{"formula": "NaLi2MoF6", "sg": "R3", "xc": "DFT-r2SCAN", "atomic volume [A^3/atom]": 11.6}
{"formula": "trigonal Cu3TlSe2", "sg": "P-3m1", "xc": "DFT-r2SCAN", "atomic volume [A^3/atom]": 25.2}
{"formula": "monoclinic N2O2CoF4", "sg": "P2/m", "xc": "r²SCAN+U+rVV10", "atomic volume [A^3/atom]": 13.7}
{"formula": "orthorhombic Na3O3N", "sg": "Amm2", "xc": "DFT-r2SCAN", "atomic volume [A^3/atom]": 13.2}
{"formula": "LaScSe3", "sg": "Pnma", "xc": "r²SCAN+rVV10", "atomic volume [A^3/atom]": 25.6}
{"formula": "tetragonal IrAg4O4", "sg": "I4/m", "xc": "DFT-r2SCAN", "atomic volume [A^3/atom]": 13.7}
{"formula": "AgBaSmTe3", "sg": "Cmcm", "case": "no spin", "xc": "DFT-PBE", "atomic volume [A^3/atom]": 33.6}
{"formula": "hexagonal InZr6Sc", "sg": "P-6m2", "xc": "DFT-r2SCAN", "atomic volume [A^3/atom]": 23.0}
{"formula": "orthorhombic TlOF (thallium oxyfluoride)", "sg": "Pmn21", "xc": "DFT-HSE06", "atomic volume [A^3/atom]": 15.2}
{"formula": "wurtzite ZnO", "sg": "P63mc", "xc": "DFT-r2SCAN", "atomic volume [A^3/atom]": 11.9, "experimental value": "volume = 11.90 Å³/atom (298 K, diffraction)"}
{"formula": "tetragonal sodium thioantimonate", "sg": "P-421c", "xc": "DFT-PBE", "atomic volume [A^3/atom]": 24.1, "experimental value": "volume = 23.39 Å³/atom (diffraction)"}
{"formula": "orthorhombic CH3I", "sg": "Pnma", "xc": "r²SCAN+rVV10", "atomic volume [A^3/atom]": 15.3}
{"formula": "LaCuZnAs2", "sg": "P3m1", "xc": "r²SCAN+rVV10", "atomic volume [A^3/atom]": 20.9}
{"formula": "monoclinic GaZn2Ni2Mn5", "sg": "C2/m", "xc": "DFT-r2SCAN", "atomic volume [A^3/atom]": 13.5}
{"formula": "orthorhombic Pt3Rb2Se4", "sg": "Fmmm", "xc": "r²SCAN+rVV10", "atomic volume [A^3/atom]": 26.7}
{"formula": "tetragonal GaInAu", "sg": "P4/nmm", "xc": "DFT-r2SCAN", "atomic volume [A^3/atom]": 21.3}
{"formula": "monoclinic MoCr4LiS8", "sg": "P2/m", "xc": "DFT-r2SCAN", "atomic volume [A^3/atom]": 17.3}
{"formula": "tetragonal CrB4 (chromium tetraboride)", "sg": "P42/mnm", "xc": "DFT-r2SCAN", "atomic volume [A^3/atom]": 6.9, "experimental value": "CrB4 (Immm): volume = 7.48 Å³/atom (293 K, diffraction)"}
{"formula": "hexagonal Mo3Tl4Se3", "sg": "P63/m", "xc": "DFT-r2SCAN", "atomic volume [A^3/atom]": 26.4}
{"formula": "rhombohedral U2AsS", "sg": "R-3m", "xc": "DFT-r2SCAN", "atomic volume [A^3/atom]": 23.6}
{"formula": "tetragonal Ga2NiCo", "sg": "P4/mmm", "xc": "DFT-r2SCAN", "atomic volume [A^3/atom]": 11.8}
{"formula": "K2TlSbI6", "sg": "R3", "xc": "DFT-r2SCAN", "atomic volume [A^3/atom]": 47.2}
{"formula": "(POBr3)2(Br2)", "sg": "P-1", "xc": "r²SCAN+D4", "atomic volume [A^3/atom]": 32.2}
{"formula": "LiMnF4", "sg": "P42/mmc", "xc": "r²SCAN+U", "atomic volume [A^3/atom]": 24.3}